DFT results

We ran DFT (PBEsol) on AlTiAs [Fdd2, No. 43] (+1.2% biaxial strain parallel to (001)) and found that its N(E) within ~0.2 eV of EF is 0.363 states/eV per atom.
We ran rev-vdW-DF2 on h-BN [P6_3/mmc, No. 194] and found that its calculated minimum vertical band gap is 3.532 eV. As measured, BN (hexagonal (layered), P63/mmc) has a smallest direct gap of 6.42 eV (film, 300 K, photocurrent excitation spectroscopy).
When GaInO3 [R3c, No. 161] is calculated with revPBE (remark: without LO-TO splitting), the highest optical phonon frequency at Γ is 587 1/cm.
When Sn2GeSi [P-4m2] (+1% uniaxial strain along [110]) is calculated with DFT (PBE), the calculated electronic band gap is 0.00 eV.
We ran MS2 on HfGeSi2O8 [I-4m2, No. 119] (+2% biaxial strain parallel to (110)) and found that its directionally averaged hole effective mass (harmonic mean) is 1.884 mₑ.
When SnCuO2 [P4mm, No. 99] is calculated with PBE+D3(BJ) (remark: doubtful), the length of lattice vector c is 4.124 angstrom.
When an ultrathin sheet of Ge2MoCrTe6 (+2% in-plane uniaxial strain perpendicular to the shortest lattice vector) is calculated with DFT (PBE), the IP is 5.05 eV.
We ran DFT (r2SCAN) on AlNi4Ti [F-43m, No. 216] and found that its E_form is -0.41 eV per atom.
We ran DFT (PBE) on Ti2N2O [Cc, No. 9] (-3.6% equibiaxial strain in (001), other strain components zero) (remark: doubtful) and found that its directionally averaged hole effective mass (harmonic mean) is 1.058 mₑ.
We ran DFT (LDA) on an ultrathin sheet of GeBiInTe4 (in-plane εxx = εyy = +0.5%) (remark: doubtful) and found that its directionally averaged hole effective mass (harmonic mean) is 0.317 mₑ.
When GeSb2Se2Te2 [R-3m] is calculated with DFT (PBE) (remark: without LO-TO splitting), the highest optical phonon frequency at Γ is 163 1/cm.
When SnZn2GeO6 [R3, No. 146] is calculated with DFT (PBEsol), the average electron effective mass is 0.20 mₑ.